Compound, Symmetry, Case, Theory, Result, experimental value
tetragonal ordered AlP0.6As0.4, I-4m2, -, LDA, calculated band gap 1.4 eV, -
Ta4NbVN6, P-6, at 2.5 GPa, r2SCAN, lattice constant a 5.159 Å; length of lattice vector c 5.733 Å; crystallographic density Dx 11.96 g/cc; average nearest-neighbor distance 2.064 Å; shortest center-to-vertex distance in the V coordination polyhedron 2.119 Å; maximum first-shell V–neighbour separation r_max 2.119 Å, -
tetragonal CuGeSeTe, P4/mmm, -, PET-OMat-S (machine-learned potential), V/N 22 Å^3/atom, -
alpha-Co, P63/mmc, -, PBEsol, electronic density of states near the Fermi level (within about 0.2 eV) 0.839 states/eV per atom; mean carrier speed at the Fermi energy 3.784 10⁵ m/s; DOS spin polarization near EF -61.18 %; largest local magnetic moment (spin contribution) 1.572 Bohr magnetons, "ordered moment 1.71 μB (powder, for Co)"
monoclinic In2Al5AsSb4P2, Cm, "+1% strain along [100], no Poisson relaxation", PBEsol, average nearest-neighbor distance 2.532 Å; shortest center-to-vertex distance in the P coordination polyhedron 2.406 Å; maximum first-shell P–neighbour separation r_max 2.590 Å, -
monoclinic Ti3NiSi4, Pm, "(001) biaxial strain, ε = +0.75%", PBEsol, V/N 14 Å^3/atom, -
rhombohedral HfZr3CN3, R3m, "(0001) biaxial strain, ε = +2.4%", PET-MAD-S 1.6 (machine-learned potential), V/N 13 Å^3/atom, -
hexagonal HfNbN2, P-6m2, -, MACE-MPA-0 (machine-learned potential), elastic tensor component C44 163.3 GPa; ν_VRH 0.275; longitudinal wave velocity of the polycrystalline aggregate 6.907 km/s; vt (polycrystal) 3.847 km/s; θD from elastic constants 571.4 K, -